## tetragonal Ir$_2$InGa (110) surface (P4/mmm), 6.3 Å thick layer
HSE12s+SOC results
density of states within about 0.2 eV of the Fermi energy: 0.540 states/eV per atom

## CaRhN (P42/mmc), neutral N vacancy, 24-atom cell, from the pure elements
HSE06 results
remark: doubtful: it includes the strain energy of another functional's geometry
formation energy E$_f$: 3.10 eV

## rhombohedral K$_5$CuSb$_2$ (10$\bar{1}$0) surface (R$\bar{3}$m), 8.5 Å thick layer
PBEsol results
γ$_{surf}$: 0.36 J/m^2

## orthorhombic Y$_2$Co$_4$GaGe$_3$ (C222)
HISS results
density of states within about 0.4 eV of the Fermi energy: 0.430 states/eV per atom

## ZrGe5N8 (I-4)
PET-MAD-S 1.6 (machine-learned potential) results
remark: doubtful: the cell is unstable against strain in DFT
B$_0$: 180 GPa

## tetragonal Zr$_2$RuGe$_2$ (P4/mbm), neutral zirconium antisite on the ruthenium site (Zr$_{Ru}$), periodic cell with 30 atoms
HSE06 results
density of states within about 0.4 eV of the Fermi energy: 0.365 states/eV per atom

## monoclinic In$_5$GaPSb$_5$ (Cm), neutral indium vacancy defect (Vac$_{In}$) (site 5 of 5), pure-element reservoirs, 36-atom supercell
r²SCAN+D3(BJ) results
remark: doubtful
formation energy E$_f$: 2.39 eV

## tetragonal Hf$_2$NiAg$_3$ (P4mm)
LDA results
calculated band-gap energy: 0.00 eV

## ScPdIn2 (C2/m), (110) surface, 4.5 Å film
r²SCAN results
average nearest-neighbor distance ⟨d$_{NN}$⟩: 2.780 angstrom
film thickness (nucleus to nucleus): 2.832 angstrom
smallest interatomic separation: 2.612 angstrom

## orthorhombic In$_2$Al (Fddd)
HISS results
remark: doubtful
density of states within about 0.4 eV of the Fermi energy: 0.342 states/eV per atom

## tetragonal silver cadmium iodide (101) surface (I$\bar{4}$2m), 17.0 Å thick layer
r²SCAN results
ionization potential (IP): 6.32 eV

## monoclinic Hf$_2$TiGeO$_8$ (P2/m), neutral fluorine at an interstitial site (F$_{i}$), pure-element reservoirs, 24-atom supercell
MS0 results
remark: doubtful: it includes the strain energy of another functional's geometry
formation energy E$_f$: 1.78 eV

## tetragonal CoPt$_5$Ni$_4$ (P4/mmm)
PBEsol results
formation energy per atom: -0.09 eV/atom

## trigonal Y$_3$IrRhPtZn$_3$ (P3), neutral yttrium vacancy defect (Vac$_{Y}$), periodic cell with 27 atoms
LDA results
density of states within about 0.4 eV of the Fermi energy: 0.474 states/eV per atom

## MgRh2Si (Cmcm), (001) surface, 17.5 Å film
HSE06 results
work function φ: 3.84 eV

## tetragonal BeCd$_4$Te$_5$ (I$\bar{4}$), substitutional gold impurity at the cadmium site (Au$_{Cd}$), sublattice concentration 1/12
HSE06 results
remark: doubtful: it includes the strain energy of another functional's geometry
substitutional energy: 1.91 eV

## BaPdGa6 (P4/mmm), neutral Pd-on-Ga antisite (next to 3 Ga and 2 Pd), 32-atom cell
r²SCAN results
density of states within about 0.4 eV of the Fermi energy: 0.341 states/eV per atom

## cubic lithium magnesium nitride (F$\bar{4}$3m)
TASK results
calculated widest band gap in the vicinity of the Fermi level: 3.663 eV
calculated HOMO-LUMO energy gap ΔE$_{HL}$: 3.663 eV
experiment: LiMgN (alloy, Fm-3m): band gap 3.3 eV

## tetragonal Cs$_2$AgCl$_7$ (010) surface (I4/mmm), 15.1 Å thick layer
PBEsol results
γ$_{surf}$: 0.10 J/m^2

## hexagonal WMoSSe$_3$ (P$\bar{6}$m2), substitutional niobium impurity at the molybdenum site (Nb$_{Mo}$), sublattice concentration 1/6
r²SCAN results
remark: doubtful
net spin magnetic moment per cell: 0.000 Bohr magnetons
largest local magnetic moment (spin contribution): 0.000 Bohr magnetons

## NbWS3Se, Sb substituting for Se in a sheet, 1 in 6
r²SCAN results
remark: doubtful
work function φ: 5.93 eV

## rhombohedral SrLaTeSe (R3m)
PET-OMat-S (machine-learned potential) results
volume: 32.5 A^3/atom

## Mg2Cu3P (P63/mmc), Ag substituting for Mg, 1 in 12
r²SCAN+D3(BJ) results
density of states within about 0.4 eV of the Fermi energy: 0.185 states/eV per atom

## monoclinic In$_5$Ga$_3$Se$_8$ (Pm)
r²SCAN+D3(BJ) results
formation energy per atom: -0.65 eV/atom